Computed values

With HSE, we obtain for G-phase Al<sub>12</sub>Mn (+0.75% biaxial strain in the (001) plane) a calculated band gap of 0.00 eV. With PBEsol+DMFT, we obtain for Fe<sub>5</sub>Ga (space group #123) a highest long-lived on-site d-electron moment in the paramagnetic (PM) phase of 2.151 Bohr magnetons and a maximum instantaneous local moment of a d shell of 2.532 Bohr magnetons. Calculations on C2H3P (space group Cmc21) with vdW-DF2 yield a mean atomic volume of 14.3 Å^3/atom. With GGA-PBEsol, we obtain for Ge<sub>4</sub>NiPd<sub>5</sub> (space group #6) a D(E) averaged from about 0.2 eV below to about 0.2 eV above E<sub>F</sub> of 0.210 states/eV per atom. Calculations on BiCoLa<sub>4</sub>Sb (space group #38) (-1.5% uniaxial strain along [100]) with GGA-PBEsol yield a D(E) averaged from about 0.2 eV below to about 0.2 eV above E<sub>F</sub> of 0.750 states/eV per atom, an E<sub>strain</sub> of 1.959 meV per atom and a uniaxial stress (tension positive) of -1.516 GPa. Calculations on Au<sub>2</sub>In<sub>2</sub>Sc<sub>3</sub>Zn<sub>2</sub> (space group #8) with GGA-PBEsol yield a formation energy of -0.56 eV atom⁻¹. Calculations on CoPtSi (space group #129) (-2.25% uniaxial strain along [001], other dimensions held) with r²SCAN yield a calculated band gap of 0.00 eV. With r²SCAN, we obtain for MgIr2Al2 (space group Pmmn) a ρ<sub>calc</sub> of 9.588 g/cc, a mean NN distance of 2.527 Å, a lattice parameter a of 4.158 Å, a b of 4.261 Å, a unit-cell edge length c of 9.046 Å and an avg. 1NN shell distance (Al site) of 2.734 Å. Calculations on Ni<sub>3</sub>PtY<sub>4</sub> (space group #139) with r²SCAN yield a ρ<sub>calc</sub> of 7.661 g/cc, a mean NN distance of 2.922 Å, a lattice parameter a of 4.815 Å, a unit-cell edge length c of 27.18 Å and a mean Pt-site bond distance (CN = 8) of 2.960 Å. Calculations on CrTi2Te4 (space group C2/m) (spins 120° spiral) with GGA-PBEsol yield a mean NN distance of 2.698 Å. With r2SCAN+D3(BJ), we obtain for C14H4Se12 (space group P21) a calculated band gap of 1.17 eV. With r²SCAN, we obtain for PtTi<sub>8</sub> (space group #139) a D(E) averaged from about 0.2 eV below to about 0.2 eV above E<sub>F</sub> of 1.689 states/eV per atom. With HSEsol, we obtain for IrN2 (space group P21/c) (-0.75% biaxial strain in the (100) plane) a calculated band gap of 1.07 eV. Calculations on Rh<sub>3</sub>Ru<sub>5</sub> (space group #10) (at 2 GPa) with r²SCAN yield a mean atomic volume of 13.6 Å^3/atom. With PBEsol+SOC, we obtain for Ni<sub>4</sub>PtSr (space group #187) a net magnetic moment μ of 0.24 μB per atom. Calculations on CrP<sub>8</sub>W (space group #5) with DFT-LDA (remark: doubtful: it includes the strain energy of another functional's geometry) yield a formation energy of -0.34 eV atom⁻¹. Calculations on CoRhSiTi (space group #65) (at 10 GPa) with r²SCAN yield a mean atomic volume of 12.1 Å^3/atom. With HSE06+D3(BJ), we obtain for C<sub>6</sub>H<sub>2</sub>F<sub>4</sub> (tetrafluorobenzene) (space group #14) (at 2 GPa) a mean atomic volume of 10.1 Å^3/atom. As measured, C6H2F4 (P21/c) at ambient pressure has a volume of 11.81 Å³/atom (173 K, diffraction). Calculations on C<sub>6</sub>HCl<sub>2</sub>N<sub>3</sub>O<sub>6</sub> (space group #5) with DFT-LDA (remark: doubtful) yield an electron effective mass m* of 7.28 m_0. With PET-OMat-S (machine-learned potential), we obtain for 9R-zinc sulfide a bulk modulus K of 72 GPa. As measured, ZnS (F-43m) has a bulk modulus of 77.1 GPa. Calculations on AgCuGa<sub>2</sub>Mn<sub>4</sub> (space group #6) (on the lattice of V4CuAgGa2) with HSE yield a calculated band gap of 0.00 eV. With HSE06+D3, we obtain for TiSnPtS6 (space group R3) (-1% biaxial strain in the (0001) plane) an electron effective mass m* of 1.18 m_0. With DSH, we obtain for BiMgN<sub>4</sub>SbZn (space group #7) (+1% biaxial strain in the (001) plane) a calculated band gap of 1.79 eV. Calculations on BiP<sub>2</sub>Sc<sub>3</sub> (space group #194) (-4.5% uniaxial strain along [0001]) with TM (remark: doubtful: the average over energy may be far from the value at the Fermi level itself, and can even change the other way) yield a D(E) averaged from about 0.4 eV below to about 0.4 eV above E<sub>F</sub> of 0.363 states/eV per atom.